## TiNbCu2 [Pmm2], 4 GPa
DFT-PBE results
a-axis length: 2.708 angstrom
unit-cell edge length b: 4.618 angstrom
cell parameter along the c axis: 4.639 angstrom
density ρ: 7.668 g/cm^3
⟨dNN⟩: 2.672 angstrom
shortest bond length from Nb to its first coordination sphere: 2.677 angstrom

## CsLiTa2O6 [Fm-3m]
SevenNet-l3i5 (machine-learned potential) results
volume: 13.3 Å³/atom

## ThPtSn [F-43m]
DFT-PBEsol results
Voigt–Reuss–Hill shear modulus: 45.66 GPa
modulus of elasticity (Hill average): 121.6 GPa
elastic stiffness constant C11: 200.7 GPa
elastic stiffness constant C12: 80.30 GPa
elastic stiffness constant C44: 37.91 GPa

## LiYTa [P63/mmc]
DFT-PBE results
density ρ: 7.248 g/cm^3
⟨dNN⟩: 2.730 angstrom
a-axis length: 5.179 angstrom
cell parameter along the c axis: 5.460 angstrom
average of the 11 shortest interatomic distances from the Y site: 3.105 angstrom

## SnGeSe4 [P-3m1], +1% biaxial strain parallel to (0001)
r²SCAN+D3(BJ) results
volume: 24.8 Å³/atom

## HfTi5N6 [C2/m]
DFT-PBE results
DOS within ~0.4 eV of EF: 0.397 states/eV per atom

## W2MoS3Se3, two-dimensional structure, biaxially strained in plane by +2%
DFT-PBEsol results
directionally averaged hole effective mass (harmonic mean): 1.691 mₑ

## HfTiZr2O8 [I-42m], under uniaxial strain of +1.5% in the [001] direction
DFT-r2SCAN results
electron effective mass: 3.00 mₑ

## YNi2Si2 [I4/mmm], 2 GPa
PW91 results
volume: 14.9 Å³/atom
experimental value: YNi2Si2 (I4/mmm) at ambient pressure: volume = 14.97 Å³/atom (diffraction)

## Zr3Mn3Ge2Si [P-62m]
DFT-PBE results
maximum local spin moment: 2.740 μB

## Sn7Si5 [P3m1]
PET-OMat-S (machine-learned potential) results
remark: without LO-TO splitting
highest optical phonon frequency at Γ: 429 1/cm

## GaAl [Pm-3m]
SCAN results
DOS within ~0.2 eV of EF: 0.400 states/eV per atom